Computed values

WC predicts that a sheet of CdSeMoO6 (+1.5% biaxial strain in its plane) has a hole effective mass (harmonic mean over directions) of 2.045 m0, an energy relative to the unstrained structure of 2.681 meV atom⁻¹ and a mean normal membrane stress (tension positive) of 1.811 N/m.
WC gives CsCu3S2 (P-3m1) (-4.5% uniaxial strain along [1-100], other dimensions held) a hole effective mass (harmonic mean over directions) of 0.630 m0.
LAK predicts that brookite titanium dioxide (Pbca, no. 61) (-0.5% (001) biaxial strain) has a hole effective mass (harmonic mean over directions) of 1.483 m0. When unstrained TiO2 (anatase, I41/amd) is measured, the hole mass is 0.8 m_e.
r2SCAN gives trigonal Sn<sub>4</sub>TiS<sub>2</sub>Se<sub>8</sub> (P3m1, no. 156) a hole effective mass (harmonic mean over directions) of 0.921 m0.
PBE predicts that orthorhombic Na<sub>2</sub>ZnSe<sub>2</sub> (Ibam, no. 72) has a hole effective mass (harmonic mean over directions) of 0.525 m0.
PBEsol predicts that rhombohedral YScIn<sub>2</sub>O<sub>6</sub> (R3, no. 146) has a hole effective mass (harmonic mean over directions) of 1.523 m0.
WC gives monoclinic yttrium tantalate (YTaO<sub>4</sub>) (P2<sub>1</sub>, no. 4) a hole effective mass (harmonic mean over directions) of 1.877 m0.
BLYP predicts that orthorhombic Cu<sub>2</sub>InGaO<sub>4</sub> (Pnnm, no. 58) (-1% (100) biaxial strain) (remark: doubtful) has a hole effective mass (harmonic mean over directions) of 3.271 m0.
LAK predicts that orthorhombic Al<sub>4</sub>HfTiO<sub>10</sub> (Amm2, no. 38) (under biaxial strain of +2.4% in the (001) plane, other dimensions fixed) has a hole effective mass (harmonic mean over directions) of 1.120 m0.
PBE gives AuBr (I41/amd) a hole effective mass (harmonic mean over directions) of 0.717 m0.
PBEsol gives monoclinic ordered Sn<sub>0.5</sub>Si<sub>0.5</sub>O<sub>2</sub> (Pc, no. 7) (+3% (001) biaxial strain) a hole effective mass (harmonic mean over directions) of 5.271 m0, an energy relative to the unstrained structure of 2.043 meV atom⁻¹ and an average in-plane normal stress (+ tensile, − compressive) of 0.879 GPa.
PBEsol gives Bi2O2Se (I4/mmm) (at 1.5 GPa) a hole effective mass (harmonic mean over directions) of 0.478 m0. Measurements on Bi2O2Se (I4/mmm) at ambient pressure find a hole mass of 0.3 m_e (single crystal, transverse, ARPES).
PBE gives tetragonal BaCaTi<sub>2</sub>O<sub>6</sub> (P4/mmm, no. 123) (uniaxially strained by -2% along [001]) (remark: doubtful) a hole effective mass (harmonic mean over directions) of 1.201 m0.
PBEsol gives monoclinic Sc<sub>3</sub>AlO<sub>6</sub> (Cm, no. 8) a hole effective mass (harmonic mean over directions) of 2.342 m0.
GFN1-xTB (tight binding) gives W4S3Se5 (Cm) (+1.5% biaxial strain in the (100) plane, other dimensions held) a hole effective mass (harmonic mean over directions) of 0.678 m0, an energy relative to the unstrained structure of 5.389 meV atom⁻¹ and an average in-plane normal stress (+ tensile, − compressive) of 3.088 GPa.
WC gives monoclinic GeCSe<sub>4</sub> (C2/m, no. 12) (remark: doubtful: the gap is so narrow that the bands may be inverted) a hole effective mass (harmonic mean over directions) of 0.919 m0.